First-principles data

PBE+D3(BJ) run on trigonal ordered NbWS1.5Se2.5 in P3m1, trigonal, neutral Vac_Nb defect (next to 6 Se), 36-atom host supercell finished: average outward displacement of the defect's nearest neighbors = -0.093 Å, largest host-atom relaxation distance = 0.115 Å
r2SCAN+SOC run on HgZn3S4 in P-4m2, neutral Hg-on-Zn antisite (site 1 of 2), under +1.2% of biaxial strain in the (001) plane (on the ordered crystal's own axes), 32-atom cell, from the pure elements (remark: doubtful: it includes the strain energy of another functional's geometry) finished: formation energy E_f = 1.66 eV
LAK run on magnesium titanate, (0001) slab, t ≈ 9 Å, outermost Ti atoms replaced with Ge finished: EA = 3.69 eV
PBE run on TiCoNiSi6 in P3m1, Ru substituting for Co, 1 in 4 finished: unit-cell parameter a = 3.705 Å, unit cell dimension c = 10.95 Å, average bond length at the dopant site (8 nearest neighbors) = 2.408 Å, volumetric strain based on volume per atom = 1.563 %
PBEsol+D3 run on monoclinic Mg3ZnCd2Te6 in Cm, monoclinic, (010) facet, slab thickness = 13.6 Å finished: ionisation energy = 5.46 eV
PBE run on orthorhombic molybdenum diphosphide in Cmc21, orthorhombic finished: volume per atom = 14.8 A^3/atom
r2SCAN run on PtHgPb4 in I422, (100) surface, 11.3 Å film (remark: doubtful: it includes the strain energy of another functional's geometry) finished: surface energy γ = 0.36 J m-2
PW91 run on monoclinic ordered Ga0.75Al0.25As in Cm, monoclinic, (010) facet, slab thickness = 10.2 Å finished: EA = 4.23 eV
r2SCAN run on LuScY2O6 in Cm finished: formation energy from the elements = -3.75 eV atom⁻¹
PBE run on trigonal LiSbTe2 in P-3m1, trigonal, (11-20) facet, slab thickness = 6.4 Å finished: EA = 4.74 eV
PET-MAD-S 1.6 (machine-learned potential) run on trigonal BiSbTe in P3m1, trigonal finished: Voigt–Reuss–Hill shear modulus = 11.42 GPa, VRH-averaged elastic modulus E = 29.30 GPa, elastic stiffness constant C11 = 55.54 GPa, elastic stiffness constant C12 = 18.56 GPa, elastic stiffness constant C13 = 18.32 GPa, elastic stiffness constant C33 = 18.32 GPa
RPBE run on orthorhombic titanium monoselenide in Pnma, orthorhombic, (100) facet, slab thickness = 12.8 Å finished: E_vac − EF = 4.57 eV
LDA run on CdCl2-type cobalt chloride in R-3m, rhombohedral, two-dimensional crystal, thickness of 2 layers finished: E_vac − EF = 5.93 eV
PBEsol run on rhombohedral ordered Na1.5Li0.5SbNbO6 in R3, rhombohedral (remark: doubtful: it includes the strain energy of another functional's geometry) finished: formation energy from the elements = -2.08 eV atom⁻¹
MACE-MPA-0 (machine-learned potential) run on MgZnGeSiO6 in R3 finished: bulk elastic modulus = 172 GPa
r2SCAN+SOC run on GeSi9C2 in P1, neutral C vacancy (site 1 of 2), 24-atom cell, from the pure elements (remark: doubtful: it includes the strain energy of another functional's geometry) finished: formation energy E_f = 0.72 eV
PBEsol+D3 run on BiGaO3 in R3c, (11-20) surface, 8.3 Å film finished: ionisation energy = 6.37 eV
PBEsol run on HfZrNbN3 in I4mm finished: formation energy from the elements = -1.73 eV atom⁻¹
PBE+D3(BJ) run on cristobalite-type germanium dioxide in P41212, tetragonal, (001) facet, slab thickness = 9.0 Å finished: EA = 5.61 eV
PET-OMat-S (machine-learned potential) run on hexagonal ordered AlAs0.25P0.75 in P63mc, hexagonal finished: formation energy from the elements = -0.59 eV atom⁻¹
LDA+U run on zinc-blende ZnSe, (110) facet, slab thickness = 4.1 Å finished: EA = 3.79 eV; vs lab value: electron affinity = 4.12 eV ((110) face, photoemission ionisation energy minus band gap)
PBE run on monoclinic Be5Pd in Cm, monoclinic, (110) biaxial strain, ε∥ = -0.5% finished: DOS near EF (about ±0.4 eV) = 0.129 states/eV per atom
r2SCAN run on SnGe2Sb6S3Te9 in Cm, neutral Sn interstitial, 42-atom cell, from the pure elements (remark: doubtful: it includes the strain energy of another functional's geometry) finished: formation energy E_f = 1.93 eV
optB88-vdW run on half-Heusler LuPtBi in F-43m, (110) surface, 4.7 Å film finished: E_vac − EF = 3.77 eV
PET-OMAD-S (machine-learned potential) run on cubic tin ditelluride in Pa-3, cubic, (001) facet, slab thickness = 11.2 Å finished: surface energy γ = 0.13 J m-2
r2SCAN run on tetragonal ordered Hf0.5Zr0.5O2 in P-4m2, tetragonal, neutral Vac_Hf defect, 24-atom host supercell finished: average outward displacement of the defect's nearest neighbors = 0.028 Å, largest host-atom relaxation distance = 0.277 Å
rev-vdW-DF2 run on NiTi, (010) film, about 10 Å thick, with Co for the outermost Ni finished: DOS near EF (about ±0.2 eV) = 1.105 states/eV per atom
PBE+D3(BJ) run on tetragonal lanthanum oxyiodide in P4/nmm, tetragonal, two-dimensional crystal, thickness of 2 layers finished: ionisation energy = 6.47 eV
HSE06@PBE run on monoclinic Hf2ZrS4Se2 in C2/m, monoclinic, two-dimensional crystal, thickness of 2 layers finished: calculated smallest direct gap = 1.908 eV
CHGNet 0.3.0 (machine-learned potential) run on In2SbAs in P-4m2 finished: highest zone-center phonon frequency of the computed cell = 135.9 cm^-1, mixing enthalpy with respect to F-43m InSb and F-43m InAs = 2.123 meV/atom
HSE06@PBE run on tetragonal ordered Ge0.5Si0.5O2 in I41md, tetragonal, (110) facet, slab thickness = 4.3 Å finished: ionisation energy = 10.05 eV
LDA run on orthorhombic ordered AlAs0.75Sb0.25 in Pmm2, orthorhombic, neutral Sb_i defect, 32-atom host supercell finished: calculated ε(lowest unoccupied) − ε(highest occupied) = 0.000 eV